Computed values

[GGA-PBEsol] cubic LaAlO3 (Pm-3m), +2% biaxial strain in the (111) plane, other dimensions held: average distance from each atom to its closest neighbor = 2.066 angstrom, smallest first-neighbour distance of oxygen = 1.911 angstrom, maximum first-shell bond length around oxygen = 1.911 angstrom
[GGA-PBEsol] In2TeSe, two-dimensional crystal (remark: doubtful): IP = 5.61 eV
[PET-OMat-S (machine-learned potential)] wurtzite MgS, +1.6% biaxial strain in the (0001) plane, other dimensions held: E(ε) − E(0) = 4.526 meV per atom, average in-plane normal stress (+ tensile, − compressive) = 1.918 GPa
[r²SCAN] monoclinic YScIn2N4 (Cm), -1% biaxial strain in the (100) plane: E(ε) − E(0) = 3.539 meV per atom, average in-plane normal stress (+ tensile, − compressive) = -4.154 GPa
[PET-MAD-S 1.6 (machine-learned potential)] Li6SiTe (Pmmm) (remark: without LO-TO splitting): highest phonon wavenumber at q = 0 (without LO–TO splitting) = 471 cm-1
[GGA-PBEsol] monoclinic Co3Ni3Sn4S4 (Cm), +1.6% biaxial strain in the (001) plane: volume = 15.6 A^3/atom
[r²SCAN] cubic RbCuSe (F-43m): crystallographic density Dx = 4.333 g cm⁻³, average distance from each atom to its closest neighbor = 3.050 angstrom, lattice parameter along the a axis = 7.044 angstrom, average nearest-neighbor distance at the 4-coordinate Cu site = 3.050 angstrom
[PW91] cubic perovskite SrNbO3 (Pm-3m), -3% uniaxial strain along [001]: DOS within ~0.2 eV of EF = 0.232 states/eV per atom
[MACE-MPA-0 (machine-learned potential)] rhombohedral CdAl2O4 (R3m) (remark: without LO-TO splitting): highest phonon wavenumber at q = 0 (without LO–TO splitting) = 681 cm-1
[SevenNet-0 (machine-learned potential)] beta-Si3N4, +2% uniaxial strain along [0001]: E(ε) − E(0) = 5.446 meV per atom, σ_uniaxial (tensile > 0) = 8.162 GPa
[GGA-PBE] monoclinic HfZrTi2Ir4Si4 (Pm): lattice parameter along the a axis = 6.424 angstrom, b = 3.921 angstrom, lattice constant c = 7.341 angstrom, crystallographic density Dx = 11.19 g cm⁻³, average distance from each atom to its closest neighbor = 2.527 angstrom, lattice parameter β (conventional cell) = 90.04 degrees
[GGA-PBEsol] monoclinic HfSnS2Se2 (Cm), +1.6% biaxial strain in the (001) plane: lattice parameter along the a axis = 13.02 angstrom, b = 7.599 angstrom, lattice constant c = 7.314 angstrom, crystallographic density Dx = 5.778 g cm⁻³, average distance from each atom to its closest neighbor = 2.585 angstrom, smallest first-neighbour distance of sulfur = 2.485 angstrom
[r²SCAN] VS2, two-dimensional crystal, +1.6% biaxial strain in its plane (remark: doubtful: a missing or small moment may come from starting with too little spin, or none): DOS within ~0.2 eV of EF = 0.830 states/eV per atom, E(ε) − E(0) = 5.264 meV per atom, avg. in-plane σ2D (tension > 0) = 1.756 N/m
[r²SCAN] orthorhombic In3PAs2 (C222): harmonic mean of the directional hole effective masses = 0.072 mₑ, energy relative to the C2221 ordering = 1.153 meV per atom
[r²SCAN] Ti2MoN3 (Immm): formation energy from the elements = -1.42 eV/atom
[DFT-LDA] rock-salt CaTe (Fm-3m): volume = 30.1 A^3/atom; vs expt.: volume 31.93 Å³/atom (diffraction)